First-principles data

* Hf$_6$AlP$_2$ (P$\bar{6}$2m, hexagonal): r2SCAN+rVV10 net moment 0.00 μB/atom
* Li2NiMn2AlO8 (P21): r2SCAN+U net moment 0.00 μB/atom
* InWO$_3$ (Pm$\bar{3}$m, cubic): r2SCAN net moment 0.00 μB/atom
* Fr$_4$MnCl$_6$ (P4/m, tetragonal): r2SCAN+U+rVV10 net moment 0.00 μB/atom
* MnSn(PO$_4$)$_2$ (P2$_1$/m, monoclinic): r2SCAN+U net moment 0.00 μB/atom
* Mg3VN2Se2 (Pca21): r2SCAN+rVV10 net moment 0.00 μB/atom
* CoHfS$_3$ (C2/m, monoclinic): r2SCAN+rVV10 net moment 0.00 μB/atom
* aluminum orthoborate (AlBO$_3$) (Pbcn, orthorhombic): r2SCAN net moment 0.00 μB/atom
* manganese(III) oxide (Mn$_2$O$_3$) (Pnma, orthorhombic): r2SCAN net moment 0.00 μB/atom
* Cs$_5$Ca$_{10}$Br$_2$Cl$_2$F$_{21}$ (Cmcm, orthorhombic): r2SCAN net moment 0.00 μB/atom
* Sr$_2$LaScO$_5$ (P4/mmm, tetragonal): r2SCAN net moment 0.00 μB/atom
* CoBiYO6 (No. 60): r2SCAN+U+rVV10 net moment 0.00 μB/atom
* vanadium pentoxide (V$_2$O$_5$) (Cmm2, orthorhombic): r2SCAN net moment 0.00 μB/atom
* SrCo2GeO6 (P21/c): r2SCAN+U net moment 0.00 μB/atom
* Rb$_2$BeC$_{17}$ (P$\bar{6}$2m, hexagonal): r2SCAN+rVV10 net moment 0.00 μB/atom
* Ra$_2$Ni$_2$O$_5$ (R32, rhombohedral): r2SCAN+U net moment 0.00 μB/atom
* TbInSiO$_5$ (P2$_1$/c, monoclinic): r2SCAN (remark: 4f moments left out) net moment 0.00 μB/atom
* cuprous ferrite (CuFeO$_2$) (P4$_2$/mmc, tetragonal): HSE06 net moment 0.00 μB/atom; vs lab value: CuFeO2 (delafossite, rhombohedral, R-3m): saturation moment per atom 1.25 μB (powder, in a saturating field, 8 K, pulsed-field magnetization)
* β-Fe2O(PO4) (I41/amd): HSE06 net moment 0.00 μB/atom
* Al$_2$Ge (Imma, orthorhombic): r2SCAN net moment 0.00 μB/atom
* VCu$_2$Bi (P4/mmm, tetragonal): r2SCAN+rVV10 net moment 0.00 μB/atom
* YFeC (Imma, orthorhombic): r2SCAN net moment 0.00 μB/atom
* CoCrMoO$_4$ (Imma, orthorhombic): r2SCAN+U net moment 0.00 μB/atom
* LaMgTiN$_3$ (Cmcm, orthorhombic): r2SCAN net moment 0.00 μB/atom
* MnSb$_2$Se$_5$ (P6$_3$/mmc, hexagonal): r2SCAN+rVV10 net moment 0.00 μB/atom
* NbV$_2$O$_6$ (Pca2$_1$, orthorhombic): r2SCAN+U (remark: the magnetic order is undecided) net moment 0.00 μB/atom
* Rh$_2$PdSi$_3$ (Pnma, orthorhombic): r2SCAN net moment 0.00 μB/atom
* platinum(II,IV) oxide (Pt$_3$O$_4$) (Cmmm, orthorhombic): r2SCAN net moment 0.09 μB/atom
* tin selenide (SnSe) (I4/m, tetragonal): vdW-DF3-opt2 net moment 0.00 μB/atom
* GeSi$_2$N$_4$ (Cc, monoclinic): r2SCAN net moment 0.00 μB/atom
* Co$_4$VO$_6$(PO$_4$) (C2, monoclinic): r2SCAN+U net moment 0.00 μB/atom
* InVTe$_3$ (P2$_1$/m, monoclinic): r2SCAN+rVV10 (remark: the magnetic order is undecided) net moment 0.40 μB/atom